Task: estimate the r²SCAN+rVV10 shifted to the HSE06 gap result for C2H6N2S [P-1].
Answer: refractive index extrapolated to infinite wavelength 1.76, electronic dielectric constant 3.10, index of refraction at 589 nm 1.80, Δn (long-wavelength limit) 0.163, 589 nm birefringence 0.180 and constringence 29

Task: estimate the DFT (r2SCAN) result for Hf₂TiAuN [P4/mmm].
Answer: worst-axis ρ0λ 25.5 ×10⁻¹⁶ Ω m²

Q: What does DFT (r2SCAN) give for Sc₂MgPt₄Ga [R-3m]?
A: The dip position in the reflection spectrum is 400 nm and the reflectance at the local minimum of the reflection spectrum is 30 %.

Task: estimate the r²SCAN+rVV10 result for SiH2Cl2 [Fdd2].
Answer: electron mass parallel to the c-axis 0.50 mₑ, me* along a 0.92 mₑ and electron effective mass me* along the b direction 1.2 mₑ

Q: What does DFT (r2SCAN) give for MoFeNiRh [I-4m2]?
A: The mean Bader atomic volume of molybdenum is 13.5 Å^3, the mean Bader atomic volume of iron is 10.7 Å^3, the mean Bader atomic volume of nickel is 11.6 Å^3 and the mean Bader atomic volume of rhodium is 15.7 Å^3.

Q: What does DFT (r2SCAN) give for BaPtRhO₆ [P312]?
A: The ΔHf is -1.2 eV/atom.

Task: estimate the r²SCAN+U result for Li2VBr4 [Cmmm].
Answer: critical temperature for antiferromagnetic order 7.1 K, mean-field estimate of the ordering temperature 21 K, asymptotic Curie temperature -24 K, magnon bandwidth W 3.5 meV, largest spin-wave velocity 2.0 km s⁻¹ and spin-wave velocity along the slowest direction 0.46 km s⁻¹

Task: estimate the r²SCAN+U shifted to the HSE06 gap result for Mg₂Co₃O₈ [P6₃mc].
Answer: index of refraction at 589 nm for light polarized perpendicular to the c-axis 3.16 and refractive index for 589 nm light polarised parallel to the c-axis 2.56

Q: What does DFT (r2SCAN) give for BaHg₄F₁₂ [Im-3m]?
A: The mean atomic volume is 20 Å^3/atom.

Q: What does r²SCAN+U give for Pu3HfO7 [Cmcm]?
A: The principal EFG component Vzz at the Hf site is 29.6 ×10²¹ V/m², the EFG asymmetry parameter η at the Hf site is 0.11, the Hf quadrupolar coupling magnitude is 2414 MHz and the highest Hf NQR frequency is 517 MHz.

Task: estimate the DFT (r2SCAN) result for Fr2PdH6 [Fm-3m].
Answer: mean atomic volume 21 Å^3/atom

Task: estimate the DFT (r2SCAN) result for BaSrMg₂Ge₂ [P4mm].
Answer: Ba 5p orbital occupancy per atom 6.0, centroid of the occupied Ba 5p PDOS (EF = 0) -14.06 eV, Ge 4s orbital occupancy per atom 1.7, centroid of the occupied Ge 4s PDOS (EF = 0) -8.18 eV, Ge 4p orbital occupancy per atom 4.4 and centroid of the occupied Ge 4p PDOS (EF = 0) -1.89 eV

Task: estimate the DFT (r2SCAN) result for Bi₃SbO₇ [C222₁].
Answer: mean atomic volume 15 Å^3/atom
Experimentally, Bi3SbO7 (P-1) has a volume of 14.88 Å³/atom (diffraction).

Q: What does DFT (r2SCAN) give for Ca₄InSi₃ [Pmm2]?
A: The modulus of rigidity is 37.9 GPa, the Young's modulus is 90.7 GPa, the Poisson coefficient is 0.20, the calculated density is 2.91 g/cm^3, the bulk modulus B is 50.0 GPa and the universal anisotropy index (5G_V/GR + KV/KR − 6) is 0.09.

Q: What does hybrid DFT (HSE06) give for Rb₃TbY₂Te₆ [C2/m] (remark: 4f levels left out)?
A: The theoretical band-gap energy is 2.0 eV.

Task: estimate the DFT (r2SCAN) result for Sc₄HfPd₅ [P4/mmm].
Answer: interband imaginary permittivity ε″ at 0.5 eV 23, interband imaginary permittivity ε″ at 0.75 eV 12, interband imaginary permittivity ε″ at 1 eV 15, interband imaginary permittivity ε″ at 1.25 eV 9.9, interband imaginary permittivity ε″ at 1.5 eV 7.2 and interband imaginary permittivity ε″ at 2 eV 5.2